rhombohedral antimony (R3̄m) by vdW-DF-cx, Reuss's bound, as under hydrostatic pressure → compression modulus 41 GPa [measured: bulk modulus 38.3 GPa (measurement temperature between 1 and 300 K)]
MnB₄ (manganese tetraboride) (P2₁/c) by rev-vdW-DF2 → compression modulus 276 GPa [measured: bulk modulus 254 GPa (monoclinic, Peierls-distorted, synchrotron powder X-ray diffraction in diamond anvil cell)]
orthorhombic samarium aluminate by revTPSS → compression modulus 190 GPa [measured: bulk modulus 198 GPa (perovskite, isotropic aggregate)]
bismuth-I by r2SCAN0 → compression modulus 28 GPa [measured: bulk modulus 31.3 GPa (cast)]
stolzite (PWO) by vdW-DF-cx → compression modulus 74 GPa [measured: bulk modulus 66 GPa (powder, equation of state fitted to measured pressure-volume data)]
MnV2O4 (Fd-3m) by vdW-DF3-opt2 → compression modulus 174 GPa
antifluorite diberyllium boride (Fm3̄m) by rVV10 → compression modulus 147 GPa [measured: bulk modulus 124 GPa (298 K, adiabatic)]
siderite (FeCO3) (R-3c) by vdW-DF2, under hydrostatic pressure → compression modulus 96 GPa [measured: bulk modulus 117 GPa (calcite structure, powder, 300 K, high-pressure XRD)]
C15 ZrFe2 (Fd-3m) by revPBE → compression modulus 139 GPa [measured: bulk modulus 129 GPa (polycrystal, sound velocities)]
skutterudite cobalt triarsenide by MS2 → compression modulus 122 GPa [measured: bulk modulus 101 GPa (skutterudite)]
cubic elpasolite Cs₂KMnF₆ by DFT-r2SCAN → compression modulus 39 GPa
cubic tricobalt tetroxide by PET-OMat, Reuss's bound at 300 K, on a structure that the potential relaxed and DFT didn't → compression modulus 186 GPa [measured: bulk modulus 190 GPa]
rock-salt ytterbium monoselenide (Fm3̄m) by AM05 → compression modulus 57 GPa [measured: bulk modulus 61 GPa (powder, high-pressure X-ray diffraction)]
BaB₆ (barium hexaboride) (Pm3̄m) by B3LYP → compression modulus 145 GPa
Tl₂SeO₄ (thallium selenate) (Pnma) by revTPSS (remark: it relaxed far from the starting structure) → compression modulus 23 GPa
NaVSi2O6 (C2/c) by r2SCAN+D3 → compression modulus 126 GPa [measured: bulk modulus 114.7 GPa (single crystal, single-crystal XRD in diamond-anvil cell to 11 GPa)]
zinc-blende gallium phosphide (F4̄3m) by SCAN → compression modulus 90 GPa [measured: bulk modulus 88.3 GPa]
alpha-AgGaO2 (R-3m) by PBE+D3 → compression modulus 146 GPa [measured: bulk modulus 172 GPa (delafossite, powder, high-pressure X-ray diffraction)]
matlockite-type lead fluorobromide by r2SCAN+rVV10 → compression modulus 49 GPa
MgCu2-type CaAl₂ by PBE0 → compression modulus 59 GPa [measured: bulk modulus 47 GPa]
hcp erbium by optB88-vdW → compression modulus 46 GPa [measured: bulk modulus 41.1 GPa (measurement temperature between 1 and 300 K)]
ErPdBi (F-43m) by vdW-DF2 → compression modulus 66 GPa
B2 ruthenium aluminide (Pm3̄m) by AM05 → compression modulus 222 GPa [measured: bulk modulus 208 GPa]
K2Cd(CN)4 (Fd-3m) by DFT-HSE06 → compression modulus 16 GPa
MAX-phase V₂GeC by DFT-r2SCAN → compression modulus 196 GPa [measured: bulk modulus 165 GPa (MAX phase)]
PbFeO(BO₃) (Pnma) by DFT-PBEsol → compression modulus 66 GPa
cadmium silicon phosphide chalcopyrite by SCAN → compression modulus 85 GPa [measured: bulk modulus 97 GPa (chalcopyrite)]
ferroelectric sodium nitrite by SCAN, Reuss's bound, as under hydrostatic pressure → compression modulus 29 GPa [measured: bulk modulus 21.9 GPa (single crystal, diamond-anvil single-crystal XRD)]
Cu3SbSe4 (I-42m) by vdW-DF2 → compression modulus 46 GPa
tetragonal rutile tin dioxide by rVV10 → compression modulus 171 GPa [measured: bulk modulus 212.3 GPa (single crystal, 298 K, ultrasonic pulse superposition)]
andradite garnet Ca₃Fe₂Si₃O₁₂ by RPBE → compression modulus 123 GPa [measured: bulk modulus 157 GPa (andradite garnet, adiabatic)]
huntite-type YAB by MS2, Reuss's bound, as under hydrostatic pressure → compression modulus 193 GPa